| Compound | Space group | System | Method | Remark | VBM depth below vacuum [eV] | observed |
|---|---|---|---|---|---|---|
| GaNbC2 | P63mc | (10-10) surface, 11.9 Å film | PBEsol | - | 3.4 | - |
| CdTe(110) surface | - | 11.7 Å film | r²SCAN | - | 5.5 | ionisation energy 5.8 eV ((110) face) |
| Sb2Se2Te | - | nanosheet, under -1.5% of biaxial strain in its plane | WC | doubtful | 5.6 | - |
| Zr2Hf2S5Se3 | Cm | nanosheet, 1 layer | LDA | - | 6.0 | - |
| ordered PbS0.5Se0.5(11-20) surface | R-3m | 8.5 Å film | HSE06 | - | 5.0 | - |
| CdPbSSe(11-20) surface | R3m | 4.1 Å film | PBEsol | - | 5.1 | - |
| ordered Ga0.2Al0.8As(100) surface | Imm2 | 8.0 Å film | PBE | - | 5.3 | - |
| SnPbS2 | Amm2 | nanosheet, 1 layer | LDA | doubtful | 4.3 | - |